First-principles data

chalcopyrite MgSiAs₂ (I4̄2d, tetragonal)
functional: HSE06
calculated smallest direct band-gap energy E_g,dir: 1.82 eV
D_calc: 3.59 g/cm³
formation energy ΔE_cp relative to the most competing phases: -13 meV/atom
observed: band gap = 1.83 eV

GaRu₃Fe₂ (P4/mmm, tetragonal)
functional: r2SCAN
calculated bandgap energy: 0.00 eV

MgGeO₂ (Pca2₁, orthorhombic), nonmagnetic calculation
functional: r2SCAN
calculated bandgap energy: 3.66 eV

FeRbSiO₄ (P31c, trigonal), start: r²SCAN
functional: spin-polarised G₀W₀@r2SCAN
E(lowest empty d) − E_CBM (G0W0, r2SCAN starting point): 0.00 eV

SnCa₂S₄ (P2₁/m, monoclinic), nonmagnetic calculation
functional: r2SCAN+rVV10
volume per atom: 22.8 Å³ per atom

VAuCl₆ (P1̄, triclinic)
functional: r2SCAN+U+rVV10
D_calc: 3.79 g/cm³
formation energy ΔE_cp relative to the most competing phases: 22 meV/atom

MoFeF₆ (Pmn2₁, orthorhombic)
functional: r2SCAN+U
magnetization M: 0.00 μ_B/atom

SnCoF₇ (P1̄, triclinic)
functional: r2SCAN+U+rVV10
formation energy per atom: -2.41 eV atom⁻¹

Mn3SiSe5 (P-1)
functional: r2SCAN+rVV10
highest magnetic moment on any atom: 4.35 μ_B
volume magnetization μ_0M: 0.00 T
energy gain of the FM state over the most stable alternative spin configuration: -137 meV per magnetic atom

Mg4Hf2TaV2N9 (C2/m)
functional: r2SCAN
D_calc: 7.72 g/cm³
formation energy ΔE_cp relative to the most competing phases: 64 meV/atom
cohesive energy: 5.87 eV atom⁻¹
density of states at the Fermi energy: 0.04 per eV per atom

TiGe₅ (P2₁/m, monoclinic)
functional: r2SCAN
D_calc: 5.60 g/cm³
formation energy ΔE_cp relative to the most competing phases: 73 meV/atom
cohesive energy: 4.16 eV atom⁻¹
density of states at the Fermi energy: 0.16 per eV per atom

LaCuSiTe4 (Cmm2)
functional: r2SCAN+rVV10
magnetization M: 0.00 μ_B/atom

MoGa₃O₆ (Ia3̄, cubic)
functional: r2SCAN
magnetization M: 0.00 μ_B/atom

delafossite AlAgO₂ (R3̄m, rhombohedral)
functional: r2SCAN
modulus of rigidity (G): 63 GPa
elastic modulus: 170 GPa

Cr₂Nb₂C₃ (R3̄m, rhombohedral)
functional: r2SCAN
magnetization M: 0.00 μ_B/atom

RhScNiO₅ (P2₁/c, monoclinic)
functional: r2SCAN+U
volume per atom: 10.9 Å³ per atom